{"formula": "Cd2ZnSe3", "sg": "No. 9", "xc": "revPBE0", "volume [Å³/atom]": 27.4}
{"formula": "SrCaNb2N2O4", "sg": "I4mm", "xc": "hybrid DFT (HSE06)", "volume [Å³/atom]": 14.0}
{"formula": "Ga3B2P3Sb2", "sg": "No. 160", "xc": "hybrid DFT (HSE06)", "volume [Å³/atom]": 19.6}
{"formula": "rock-salt SnSe", "xc": "MS0", "remark": "doubtful: the cell's symmetry or starting geometry may have kept it from a lower structure", "volume [Å³/atom]": 27.0, "lab value": "volume 27.27 Å³/atom (diffraction)"}